DFT results

Formula	Symmetry	System	Functional	Remark	Result	observed
magnesium silicon nitride(112̄0) slab	R3̄m	5.7 Å film	GGA-PBE	-	EA 2.6 eV	-
CdZn4Se5	Cm	S substituting for Se (site 5 of 5), 1 in 15	r²SCAN	-	cell parameter a 7.020 Å; cell length b 4.053 Å; lattice parameter c 16.80 Å; mean dopant–neighbour distance over the 4 closest atoms 2.464 Å; relative change in mean atomic volume -0.929 %	-
AlCu	P6̄m2	-	GGA-PBE	-	cell parameter a 2.786 Å; lattice parameter c 4.089 Å	-
ordered In₀.₆Ga₀.₄As₀.₂Sb₀.₈	R3m	-	GGA-PBE	-	V/N 33 Å3/atom	-
YIn3O6	Pm	-	SevenNet-0 (machine-learned potential)	-	E_f -2.0 eV atom⁻¹	-
ordered W₀.₆Mo₀.₄Si₂	Fmmm	-	MACE-MPA-0 (machine-learned potential)	-	VRH shear modulus G 190.5 GPa; modulus of elasticity (Hill average) 467.1 GPa; Poisson's ratio from the Hill-averaged bulk and shear moduli 0.226; longitudinal sound velocity v_l (polycrystalline) 8.014 km s⁻¹; v_t (polycrystal) 4.767 km s⁻¹; Debye temperature from elastic constants 659.5 K	-
ordered Hf₀.₅Zr₀.₅SeTe	P3m1	substitutional arsenic impurity at the selenium site (next to 3 Hf), 1 in 8	PET-OMat-S (machine-learned potential)	doubtful: it includes the strain energy of another functional's geometry	energy of substitution 1.6 eV	-
LiZrNbCu(010) slab	Pmm2	6.5 Å film	MACE-MPA-0 (machine-learned potential)	-	surface formation energy 1.2 J/m²	-
Ga2InAlO6	Cm	-	GGA-PBEsol	-	calculated band-gap energy 2.3 eV	-
α-tungsten diphosphide(100) slab	-	3.7 Å film	GGA-PBEsol	doubtful	density of states N(E) averaged over approximately E_F ± 0.2 eV 0.395 states/eV per atom	-
Sc₄Co₇Ge₆	Im3̄m	neutral germanium-site vacancy, 34-atom cell, from the pure elements	DFT-LDA	-	defect formation energy 3.6 eV	-
titanium dioxide	P6₂22	-	rSCAN	doubtful: it includes the strain energy of another functional's geometry	E_f -3.2 eV atom⁻¹	TiO2 (phase not stated): formation enthalpy -939.7 kJ/mol, or -3.246 eV/atom (298.15 K)
NiCoS₂(101̄0) slab	P3̄m1	5.8 Å film	DFT-LDA	-	density of states N(E) averaged over approximately E_F ± 0.2 eV 0.883 states/eV per atom	-
BeCu₃O₄	P3m1	-	GGA-PBE	-	density of states N(E) averaged over approximately E_F ± 0.4 eV 0.783 states/eV per atom; maximum atom-resolved spin moment 0.025 μ_B	-
SrCa2MgPb2	Pmn21	(100) surface, 5.1 Å film	GGA-PBEsol	doubtful: it includes the strain energy of another functional's geometry	surface formation energy 0.6 J/m²	-
Ga₃P₂As(100) slab	I4̄m2	5.8 Å film	DFT-LDA	doubtful: the gap is so narrow that the bands may be crossed or inverted	calculated smallest valence-to-conduction band gap at the same k-point 0.683 eV	-
MgCd₂Zn₃O₆	P3m1	substitutional boron impurity at the zinc site (site 2 of 3), 1 in 9	GGA-PBE	-	cell parameter a 3.351 Å; lattice parameter c 16.45 Å; mean dopant–neighbour distance over the 4 closest atoms 1.548 Å; relative change in mean atomic volume -3.540 %	-
YBiI₆	R3	nanosheet, 2 layers	GLLB-SC	-	calculated band-gap energy 4.7 eV	-
MgSiO3	-	(001) film, about 7 Å thick, with S for the outermost O	vdW-DF-C09	-	VBM depth below vacuum 6.0 eV	-
TiPtSi₂(100) slab	Pmn2₁	6.0 Å film	GGA-PBEsol	-	average nearest-neighbor distance 2.491 Å; slab thickness d between the centres of the outermost atoms 4.289 Å; separation of the closest pair of atoms 2.421 Å	-
Nb₂O₃Se	P3m1	substitutional tantalum impurity at the niobium site (3-fold site), under -3% of biaxial strain in the (0001) plane (on the ordered crystal's own axes), 25% Ta	DFT-LDA	doubtful	density of states N(E) averaged over approximately E_F ± 0.4 eV 0.769 states/eV per atom	-
HfSiC₂	Cm	substitutional gallium impurity at the silicon site (site 1 of 4), 1 in 12	GGA-PBE	doubtful: it includes the strain energy of another functional's geometry	energy of substitution 1.4 eV	-
ordered HfSe₁.₅S₀.₅	-	nanosheet	HSE03	-	EA 5.0 eV	-
BaReO₃	Pm3̄m	-	r²SCAN	doubtful	density of states N(E) averaged over approximately E_F ± 0.4 eV 0.557 states/eV per atom	-
ordered Zr₀.₅Ti₀.₅O₂	Pmc2₁	-	GGA-PBEsol	-	VRH shear modulus G 22.61 GPa; modulus of elasticity (Hill average) 57.59 GPa	Zr0.5Ti0.5O2 (alloy, Pbcn): Young's modulus 161 GPa (impulse excitation on ceramics of several porosities)
Ga₃AsBi₂(010) slab	Imm2	6.5 Å film	GGA-PBE	doubtful	density of states N(E) averaged over approximately E_F ± 0.2 eV 0.128 states/eV per atom	-
barium monoferrite (BaFe₂S₄)	I4/m	neutral native iron interstitial, 28-atom cell	r²SCAN	-	total spin magnetic moment of the cell 2 μ_B; maximum atom-resolved spin moment 3.227 μ_B	-
HfGe₅N₈	I4̄	neutral nitrogen-site vacancy (next to 3 Ge), 28-atom cell	r²SCAN	-	total spin magnetic moment of the cell 1 μ_B; maximum atom-resolved spin moment 0.198 μ_B	-
WReSe₄	Cm	nanosheet, 1 layer	r²SCAN	doubtful: it includes the strain energy of another functional's geometry	E_f -0.4 eV atom⁻¹	-
WMoN2	Pmm2	Nb substituting for Mo, 1 in 8	GGA-PBEsol	-	cell parameter a 2.851 Å; cell length b 2.851 Å; lattice parameter c 4.951 Å; mean dopant–neighbour distance over the 6 closest atoms 2.186 Å; relative change in mean atomic volume 0.395 %	-
wurtzite aluminum arsenide(112̄0) slab	-	10.1 Å film	GGA-PBE	-	average nearest-neighbor distance 2.456 Å; slab thickness d between the centres of the outermost atoms 8.493 Å; separation of the closest pair of atoms 2.421 Å	-
dicalcium nitride(112̄0) slab	R3̄m	5.4 Å film	GGA-PBE	-	density of states N(E) averaged over approximately E_F ± 0.2 eV 0.631 states/eV per atom	-